Calculated properties

Compound	Symmetry	System	Theory	Result	measured
tetragonal CuZnGa4	I4/mcm, tetragonal	-	r²SCAN, from the Fermi surface	average plasma frequency 6.75 eV	-
orthorhombic Sc3GaO6	Cmc21, orthorhombic	-	r²SCAN	clamped-ion permittivity ε∞ computed with the r2SCAN functional 4.38	-
SrZn2Sb2	P-3m1	-	HSE06, intrinsic part, bands filled at 300 K	spin-Hall conductivity (SHC) at the HSE06 level 2 ħ/e S/cm; collinear spin Hall conductivity from HSE06 with spins parallel to the spin current 1 ħ/e S/cm	-
monoclinic Al2Ge2O7	C2/c, monoclinic	-	r²SCAN	r2SCAN-BTE phonon thermal conductivity at room temperature, maximised over all directions 12.53 W/(m·K)	-
cubic TaMo7	Im-3m, cubic	-	r²SCAN	compression modulus 264 GPa	-
YCo12B6	R-3m	-	r²SCAN	largest local moment 1.35 Bohr magnetons; Js 0.60 T; absolute spin polarisation at the Fermi level 29 %; magnetic energy difference ΔE = E_other − EFM (lowest-energy other order) 5 meV per magnetic atom	ordered moment 0.44 μB (for Co, mean over Co sites), saturation moment per atom 0.342 μB (SrNi12B6 type, 4.2 K)
monoclinic HgFe2(AsO4)2(OH)2	P21/c, monoclinic	-	HSE06, on the structure from r²SCAN+U	ε∞ (HSE06) 3.77	-
Lu3CO2	C2/c	-	r²SCAN	Allen-Dynes logarithmic average frequency ωln calculated with the r2SCAN functional 30.4 meV; r2SCAN London penetration depth λL in the clean limit 46 nm; coherence length ξ of the defect-free superconductor calculated with the r2SCAN functional 8595 nm; λ⟨ω²⟩ (r2SCAN) 540 meV²	-
(011)-oriented orthorhombic BaCuScS3 surface	Cmcm, orthorhombic	-	r²SCAN	surface energy σ 0.6 J m-2	-
InIrO4	P21/c	-	r²SCANh	ΔEf -1.2 eV atom⁻¹	-
tetragonal CuMg2GaSe4	I-4, tetragonal	-	r²SCAN+rVV10 with the gap of HSE06, with independent particles	extinction coefficient k of the film at 633 nm 0.00; real part of the film's complex refractive index at 633 nm 2.53	-
HfRe	Pm-3m	(221) surface	r²SCAN	work function φ 4.2 eV	-
monoclinic Y2Hf2N3	C2/m, monoclinic	-	the bands' velocities (r²SCAN, with PBEsol's spin-orbit correction)	plasma frequency (r2SCAN, with any SOC correction) 2.56 eV	-
orthorhombic Sc2Os5B4	Pbam, orthorhombic	-	r²SCAN, with independent particles	extinction coefficient k of the film at 365 nm 3.00; real part of the film's complex refractive index at 365 nm 4.19	-
orthorhombic In4Se3	Pnnm, orthorhombic	temperature: 600, bands: hse06, carriers: electrons, doping: 19	strained cells' levels (r²SCAN, without spin-orbit coupling)	CBM deformation potential E_def 2.5 eV	-
orthorhombic Ti3AuN	Cmcm, orthorhombic	-	r²SCAN	net magnetic moment μ 0.0 μB per atom	-